{"compound": "Nb-Ru-Al compound NbRuAl₂", "space_group": "P4/mmm, #123", "method": "revTPSS", "cell volume per atom [Å³ per atom]": 14.9}
{"compound": "HLiO", "space_group": "Ama2, #40", "method": "PBEsol+D3(BJ)", "cell volume per atom [Å³ per atom]": 7.3, "measured": "HLiO (P4/nmm): volume = 9.08 Å³/atom (diffraction)"}
{"compound": "Al₅As₄N", "space_group": "Imm2, #44", "system": "same cell size and shape as Ga₅NAs₄", "method": "optB86b-vdW", "calculated VBM–CBM gap [eV]": 0.00}
{"compound": "As₂Mg₃PRbZn", "space_group": "Pmm2, #25", "method": "r2SCANh", "cell volume per atom [Å³ per atom]": 24.4}
{"compound": "MoSSe₃Ti", "space_group": "P3m1, #156", "method": "GFN1-xTB (tight binding)", "remark": "doubtful: it relaxed to a cell whose proportions differ from the given one's by over 8%", "mean density of states in a window of roughly ±0.2 eV centred on E_F [states/eV per atom]": 0.695}
{"compound": "rutile O₂Os", "system": "+5.4% shear, axes [110] and [001]", "method": "PBEsol", "electron-phonon coupling constant λ": 0.717, "electron MFP at 300 K [nm]": 5.673}
{"compound": "AlNO₄", "space_group": "P2₁, #4", "method": "HSE06", "calculated smallest direct gap [eV]": 7.915}
{"compound": "AlAsIn₃P₂Sb", "space_group": "P1, #1", "method": "HISS", "calculated smallest direct gap [eV]": 1.631}
{"compound": "MgZnS2", "space_group": "Pmn21", "method": "PET-OMat-S+D3(BJ) (machine-learned potential)", "cell volume per atom [Å³ per atom]": 21.2}
{"compound": "CsMgZn₃P₃ (cesium magnesium zinc phosphide)", "space_group": "Pmm2, #25", "method": "HSE06", "calculated smallest direct gap [eV]": 1.296, "hole effective mass (harmonic mean over directions) [m_0]": 0.439}
{"compound": "LiYPdGe (lithium yttrium palladium germanide)", "space_group": "F-43m, #216", "method": "BEEF-vdW", "hole effective mass (harmonic mean over directions) [m_0]": 0.223, "Voigt–Reuss–Hill shear modulus [GPa]": 33.82, "Young's modulus (Voigt–Reuss–Hill average) [GPa]": 89.37, "stiffness matrix element C11 [GPa]": 109.5, "stiffness matrix element C12 [GPa]": 70.17}
{"compound": "AlAs₃Ga₄Sb₂", "space_group": "R3m, #160", "system": "biaxial ε_∥ = +2.4%, (10-10) plane", "method": "HSE06", "E_strain [meV/atom]": 12.59, "mean in-plane stress σ_∥ (positive = tensile) [GPa]": 3.094}
{"compound": "Cd₂Pb₂S₃Se", "space_group": "R-3m, #166", "system": "+1.2% shear, axes [1-100] and [0001]", "method": "LDA", "E_strain [meV/atom]": 0.417, "shear stress τ [GPa]": 0.495}
{"compound": "α-CaF₂", "system": "+3.38% shear, axes [001] and [110]", "method": "r2SCAN", "average nearest-neighbor distance [Å]": 2.329, "minimum distance from F to its nearest neighbors [Å]": 2.329, "distance from fluorine to the furthest atom in its first coordination sphere [Å]": 2.383}
{"compound": "Al₅As₃N₂", "space_group": "I-4m2, #119", "method": "r2SCAN-L", "calculated smallest direct gap [eV]": 1.612}
{"compound": "CNNb₂Ta₂", "space_group": "P3m1, #156", "method": "PET-OMAD-S (machine-learned potential)", "lowest optical phonon frequency at Γ (imaginary shown as negative) [cm⁻¹]": 52.46}
{"compound": "Sr2SnTe3Se", "space_group": "Ama2", "method": "N12", "remark": "doubtful", "hole effective mass (harmonic mean over directions) [m_0]": 0.432}
{"compound": "Ca-Cu-Al compound CaCuAl", "space_group": "P-62m, #189", "method": "PET-MAD-S 1.6 (machine-learned potential)", "Voigt–Reuss–Hill shear modulus [GPa]": 36.41, "Young's modulus (Voigt–Reuss–Hill average) [GPa]": 90.53, "stiffness matrix element C11 [GPa]": 95.06, "stiffness matrix element C12 [GPa]": 32.37, "stiffness matrix element C13 [GPa]": 42.55, "stiffness matrix element C33 [GPa]": 106.2}
{"compound": "Nb-Ru-Ir-Co compound NbRuIrCo", "space_group": "Pmmm, #47", "system": "+1.6% biaxial strain in (001), no Poisson relaxation", "method": "PBEsol", "mean density of states in a window of roughly ±0.2 eV centred on E_F [states/eV per atom]": 0.861, "average electron speed at the Fermi level [10⁵ m/s]": 4.029, "E_strain [meV/atom]": 13.97, "mean in-plane stress σ_∥ (positive = tensile) [GPa]": 9.852}
{"compound": "Br₂Cl₄PtTl₂", "space_group": "I4/mmm, #139", "method": "LDA", "calculated VBM–CBM gap [eV]": 1.14}
{"compound": "Al₄InP₃Sb₂", "space_group": "R3m, #160", "method": "HSE06", "calculated VBM–CBM gap [eV]": 1.16}
{"compound": "Ga2Al5As2Sb5", "space_group": "R3m", "method": "TASK", "hole effective mass (harmonic mean over directions) [m_0]": 0.202}
{"compound": "BiNY₂", "space_group": "P4/nmm, #129", "method": "HSE06", "heat of formation [eV/atom]": -1.46}
{"compound": "Ca₄IrN₄Rh₂Ru", "space_group": "Fmmm, #69", "method": "HSE03+SOC", "mean density of states in a window of roughly ±0.4 eV centred on E_F [states/eV per atom]": 0.369}
{"compound": "W-Pt-Rh compound WPtRh", "space_group": "P4/nmm, #129", "method": "PBEsol", "cell volume per atom [Å³ per atom]": 14.8}
{"compound": "Ta-Ti-Rh compound TaTi₅Rh₂", "space_group": "P-4m2, #115", "method": "r2SCAN", "mean density of states in a window of roughly ±0.2 eV centred on E_F [states/eV per atom]": 1.222}
{"compound": "wolframite-type MoNiO₄", "system": "biaxial ε_∥ = -2%, (001) plane", "method": "PBEsol", "remark": "not the ground state", "magnetic moment per atom [μB per atom]": 0.33}
{"compound": "Sn", "space_group": "Cmcm, #63", "method": "r2SCAN", "remark": "without LO-TO splitting", "top zone-centre optical mode [cm⁻¹]": 204, "measured": "Sn (β-Sn, I41/amd): highest zone-centre phonon = 126.6 cm⁻¹ (Γ5 mode, zero-pressure value of fit to pressure data, Raman spectroscopy)"}
{"compound": "Be2Zn2Se3Te", "space_group": "R3m", "method": "r2SCAN+rVV10", "cell volume per atom [Å³ per atom]": 21.1}
{"compound": "Ge₃SiTi₂", "space_group": "C2, #5", "method": "MACE-MPA-0 (machine-learned potential)", "cell volume per atom [Å³ per atom]": 15.5}
{"compound": "Sc3AlN4", "space_group": "I4/mmm", "system": "-0.5% biaxial strain in the (001) plane", "method": "mBEEF", "cell volume per atom [Å³ per atom]": 10.7}
{"compound": "HfTaVSi6", "space_group": "P2", "method": "r2SCAN", "room-temperature resistivity [μΩ cm]": 18.5}